Compound & Space group & Case & Theory & Remark & Result & observed \\
\hline
CdAs2 & I4122 & +2% biaxial strain in the (110) plane, other dimensions held & DFT-PBEsol & - & onset energy of strong light absorption (abs. coeff. 10/μm) 1.474 eV; spectral reflectance at 589 nm 51.05 %; index of refraction n for 589 nm light 5.104; extinction coefficient at 589 nm 2.109; index of refraction n for 193 nm light 1.083; extinction coefficient at 193 nm 2.231 & - \\
Fe1 Mn1 O14 Sb3 Y3 & R-3m & - & DFT (r2SCAN) & - & heat of formation -2.49 eV per atom & - \\
Ca2Ti2S3O3 & Fmm2 & - & hybrid DFT (HSE06) & doubtful: it includes the strain energy of another functional's geometry & heat of formation -2.43 eV per atom & - \\
C30H12O4 & P-1 & at 4 GPa & r2SCAN+rVV10 & - & volume 8.1 A^3/atom & C30H12O4 (P-1) at ambient pressure: volume = 9.64 Å³/atom (100 K, diffraction) \\
Al5 Co1 Ti2 & C2/m & - & HISS & - & bulk modulus K 122 GPa & - \\
Ir3 Mn1 Nb2 & Cmmm & spin-parallel state & hybrid DFT (HSE06) & - & calculated band gap 0.00 eV & - \\
Al3 Ga3 Ir2 Rh4 & Pmmm & under uniaxial strain of +2.4% in the [100] direction, other dimensions fixed & DFT (r2SCAN) & - & strain energy Es 7.057 meV/atom; uniaxial stress (tension positive) 6.412 GPa & - \\
Au1 Br4 Tl1 & C2/m & - & r2SCAN+rVV10 & - & heat of formation -0.67 eV per atom & - \\
C7H8N2O2 & P-1 & - & HSE06+D3(BJ) & - & calculated Eg^dir 3.808 eV & - \\
CoPd & Pm-3m & - & DFT-PBEsol & - & D_calc 10.62 g/cm3; avg. NN distance rNN 2.561 angstrom; unit-cell parameter a 2.957 angstrom; average of the 8 shortest interatomic distances from the Pd site 2.561 angstrom & - \\
As2 Ga1 In5 Sb4 & Cm & - & optPBE-vdW & - & volume 33.5 A^3/atom & - \\
Ba1 Cl1 S1 & C2/m & - & hybrid DFT (HSE06) & - & calculated band gap 3.20 eV & - \\
C1 Te2 & Pbcn & - & GLLB-SC & doubtful & electron effective mass m* 0.78 mₑ & - \\
NaSrSbCl6 & P312 & on the lattice of NaCaSbCl6 & DFT (r2SCAN) & - & calculated band gap 3.63 eV & - \\
Ca2CdO2I2 & C2/m & - & PBEsol+D3(BJ) & - & volume 21.9 A^3/atom & - \\
Mn1 O6 Ra1 W1 & P312 & at 6 GPa & LAK & - & magnetic moment 0.33 μB per atom & - \\
SrPdBi2O6 & R3 & - & DFT (r2SCAN) & - & volume 15.0 A^3/atom & - \\
Li2 O1 & Pnma & at 8 GPa & DD-RSH-CAM & - & calculated Eg^dir 10.42 eV & - \\
Li8 Pb1 & I4/mmm & - & vdW-DF-C09 & - & calculated band gap 0.00 eV & - \\
Au3 Cu1 & Pm-3m & (111) plane strained biaxially by -1% & DFT (r2SCAN) & - & volume 16.1 A^3/atom & unstrained Au3 Cu1 (Pm-3m): volume = 15.76 Å³/atom (diffraction) \\
Al1 As1 H1 Rb1 & P63mc & - & DFT (r2SCAN) & - & bulk modulus K 38 GPa & - \\
Mn2AlB2 MAB phase & Cmmm & -2.4% biaxial strain in the (100) plane & DFT-PBEsol & - & electronic density of states near the Fermi level (within about 0.2 eV) 0.557 states/eV per atom; spin polarization around the Fermi energy 11.33 %; highest spin magnetic moment among all atomic sites 0.267 μ_B; strain energy Es 15.66 meV/atom; ⟨σ∥⟩ (tension positive) -12.38 GPa & unstrained Mn2AlB2 (Cmmm): ordered moment = 0.71 μB (for Mn, at 1.6 K, by neutron diffraction) \\
Pb2STe & R3m & -1% biaxial strain in the (0001) plane & DFT-PBEsol & doubtful: the gap is so narrow that the bands may be inverted & hole effective mass (harmonic mean over directions) 0.108 mₑ & - \\
InGaAl4Sb4P2 & Cm & on the lattice of InGaAl4Sb4As2 & hybrid DFT (HSE06) & - & calculated band gap 0.70 eV & - \\